| crystal | space group | system | theory | remark | result | measured |
|---|---|---|---|---|---|---|
| orthorhombic Al5As3Se3 | Pmm2, orthorhombic | 1.5 GPa | mBJ | - | hole mass (harmonic mean over directions) 1.068 m_e | - |
| Y3Sc2GaN6 | Pmm2 | - | HSE06 | - | volume 13 Å³/atom | - |
| trigonal Hg6SSeTe4 | P3m1, trigonal | - | MACE-MPA-0 (machine-learned potential) | without LO-TO splitting | highest zone-center phonon frequency 224 cm-1 | - |
| orthorhombic V2Cr2Al5 | Immm, orthorhombic | +2% biaxial strain parallel to (001) | r2SCAN | doubtful | computed band gap 0.0 eV | - |
| tetragonal ScRh | P4/mmm, tetragonal | - | HSE06 | - | formation energy -1.3 eV/atom | ScRh (Pm-3m): formation enthalpy -189 kJ/mol |
| Fe2Pt | Fd-3m | spins up-up-down-down | r2SCAN | - | density of states within about 0.2 eV of the Fermi level 0.814 states/eV per atom; largest spin moment on one atom 2.764 μB | - |
| monoclinic Pb2H2Cl4 | P21/c, monoclinic | - | rVV10 | - | hole mass (harmonic mean over directions) 1.209 m_e; shear modulus (Hill average) 5.75 GPa; Young's modulus (Hill average) 15.19 GPa; Poisson's ratio (Hill average) 0.321 | - |
| cubic Ti3Sn | Pm-3m, cubic | - | PBEsol+DMFT | - | largest lasting moment of a d shell in the paramagnet 0.370 μB; largest instantaneous moment of a d shell 1.698 μB; mass enhancement of the quasiparticles 1.345 | - |
| rhombohedral Ge5Si2 | R3m, rhombohedral | 1.5 GPa | LAK | - | mean electron effective mass 0.27 m_e | - |
| trigonal SnVMoS6 | P3m1, trigonal | 3 GPa | rev-vdW-DF2 | - | lattice constant a 3.367 Å; lattice constant c 16.52 Å; density 4.689 g/cm³; mean distance to the nearest neighbour 2.442 Å; shortest distance from Mo to its first shell of neighbours 2.442 Å; longest distance from Mo to its first shell of neighbours 2.442 Å | - |
| rhombohedral CaLi4As2 | R-3m, rhombohedral | - | PBEsol | - | mean electron effective mass 0.38 m_e | - |
| tetragonal RuCuAl3 | I4mm, tetragonal | - | PET-OMat-S (machine-learned potential) | - | volume 14 Å³/atom | - |
| IrO2 | Pa-3 | at 5 GPa | PBEsol | - | density of states within about 0.4 eV of the Fermi level 0.603 states/eV per atom | - |
| monoclinic C5H8NO3PTe | P21/c, monoclinic | - | HSE06+D3 | - | computed smallest direct gap 2.703 eV | - |
| triclinic C8H10ClN3O | P-1, triclinic | - | r2SCAN+D3(BJ) | - | computed smallest direct gap 3.048 eV | - |
| RhRu7 | Fm-3m | - | revTPSS | - | density of states within about 0.2 eV of the Fermi level 0.985 states/eV per atom | - |
| orthorhombic In2Te | Cmcm, orthorhombic | 1 GPa | rev-vdW-DF2 | - | volume 31 Å³/atom | - |
| Fe5Si | P-3m1 | +1% biaxial strain in the (0001) plane, other dimensions held | PBEsol | - | density of states within about 0.2 eV of the Fermi level 0.771 states/eV per atom; spin polarisation near the Fermi level -21.76 %; largest spin moment on one atom 2.342 μB; magnetocrystalline anisotropy (positive for an easy axis) -0.011 meV/atom; magnetocrystalline anisotropy per volume (positive for an easy axis) -0.157 MJ/m³; orbital moment of the most magnetic element 0.039 μB | - |
| orthorhombic Ti5Zn3 | Cmmm, orthorhombic | - | HISS+SOC | - | density of states within about 0.2 eV of the Fermi level 0.534 states/eV per atom | - |
| orthorhombic Fe3PtPdNi7 | Fmmm, orthorhombic | Fmmm atomic arrangement with 100% mixed pairs | PET-OMat-S (machine-learned potential) | - | bulk modulus 156 GPa | - |
| rhombohedral CaSiF6 (calcium hexafluorosilicate) | R-3, rhombohedral | uniaxial [0001] strain of +1% | PBE0 | - | computed band gap 10.5 eV | - |
| monoclinic MgBeZn4S6 | Cm, monoclinic | uniaxial [100] strain of -1% | evGW0@r2SCAN | - | computed smallest direct gap 4.422 eV | - |
| hexagonal YPt3B2 | P6/mmm, hexagonal | - | PBEsol | - | formation energy -0.6 eV/atom | - |
| orthorhombic Al2NP | Pmn21, orthorhombic | - | sX-LDA | - | computed band gap 0.5 eV | - |